compound; space group; case; functional; remark; result; lab value
ordered W0.5Mo0.5N; #44; -; LAK; -; electronic density of states near the Fermi level (within about 0.4 eV) 0.532 states/eV per atom; -
Pt2Ru2GeSi3; Pm; -; WC; doubtful; electronic density of states near the Fermi level (within about 0.2 eV) 0.122 states/eV per atom; -
TeMoO6; P4mm; -; PET-OMAD-S (machine-learned potential); -; frequency of the lowest Γ-point optical mode (negative values denote imaginary frequencies) -158.2 1/cm; -
gallium phosphide; -; -; PBE; -; static dielectric constant κ 12.9; static permittivity = 11 (cubic)
CoPt2Si6; I4/mmm; -; PET-OMat-S (machine-learned potential); -; elastic tensor component C44 14.44 GPa; -
rutile germanium dioxide; -; initial structure: rutile; PBE; -; "average electronic part of the relative permittivity 4.360; isotropically averaged refractive index n(λ → ∞) 2.088"; electronic permittivity = 4.4 (along c), refractive index = 2.05 (tetragonal, rutile)
ordered Hf0.5Zr0.5N; #51; -; LDA; -; electronic density of states near the Fermi level (within about 0.4 eV) 0.255 states/eV per atom; -
MnFe2Pt3Ni6; Pmm2; -; AM05; -; "electronic density of states near the Fermi level (within about 0.4 eV) 0.842 states/eV per atom; DOS spin polarization near EF -34.11 %; largest local spin magnetic moment μ_spin 3.405 μB"; -
InGaSSe; -; sheet; PBEsol+D3(BJ); -; calculated direct band gap 1.365 eV; -
paraelectric lithium niobate; #167; -; SevenNet-0 (machine-learned potential); -; elastic tensor component C44 77.15 GPa; -
gallium antimonide; -; -; r2SCAN; -; volume 28.7 Å³ per atom; -
Ta2NbN3; Imm2; +3.6% uniaxial strain along [001]; PBEsol; -; calculated Eg 0.00 eV; -
TaMoN; #129; (110)-plane biaxial strain: -0.75%; PBEsol; -; volume 12.0 Å³ per atom; unstrained TaMoN (P4/nmm): volume = 12.34 Å³/atom (diffraction)
BeZnO2; #31; (001)-plane biaxial strain: -2%; SevenNet-l3i5 (machine-learned potential); -; "energy relative to the unstrained structure 7.742 meV atom⁻¹; half-trace of the in-plane stress tensor (compression negative) -6.816 GPa"; -
Ba2LaNbO6; C2/m; -0.75% biaxial strain in the (010) plane; PBEsol; -; "energy relative to the unstrained structure 1.451 meV atom⁻¹; half-trace of the in-plane stress tensor (compression negative) -1.792 GPa"; -
FeCoB; #57; +1.5% axial strain in the [001] direction; MACE-MPA-0 (machine-learned potential); -; "energy relative to the unstrained structure 1.894 meV atom⁻¹; uniaxial stress (tension positive) 4.611 GPa"; -
B2 NiMn; Pm-3m; -; LDA; -; magnetic moment 2.10 μB per atom; -
Zr2V; #187; using the Ti2V cell parameters; r2SCAN; -; calculated Eg 0.00 eV; -
AgAuF4; I4/mcm; +1% biaxial strain in the (001) plane; r2SCAN; -; "a-axis lattice constant 5.761 Å; length of lattice vector c 10.65 Å; ρ 7.160 g/cc; mean nearest-neighbour (NN) spacing 2.049 Å; distance from silver to the closest atom in its first coordination shell 2.493 Å; longest Ag bond length in the first coordination shell 2.493 Å"; unstrained AgAuF4 (I4/mcm): a = 5.791, c = 10.817 Å (synchrotron powder XRD)
MgSr2TeO6; #123; under 4 GPa; r2SCAN+D4; -; volume 12.4 Å³ per atom; -
AuCr2GaO4; #12; (001)-plane biaxial strain: -1%; SevenNet-0 (machine-learned potential); not the ground state; volume 11.9 Å³ per atom; -
lithium bromide; #221; -; PBEsol; -; "ρ 3.472 g/cc; mean nearest-neighbour (NN) spacing 2.999 Å; a-axis lattice constant 3.463 Å; minimum Li–neighbor distance d_min 2.999 Å"; LiBr (NaCl structure, Fm-3m): density = 3.4703 g/cm³ (295 K)
AuBiTe4; P2/m; -; SevenNet-l3i5 (machine-learned potential); -; volume 33.1 Å³ per atom; -
SrAl2SnO6; #121; -; LDA; -; volume 10.0 Å³ per atom; -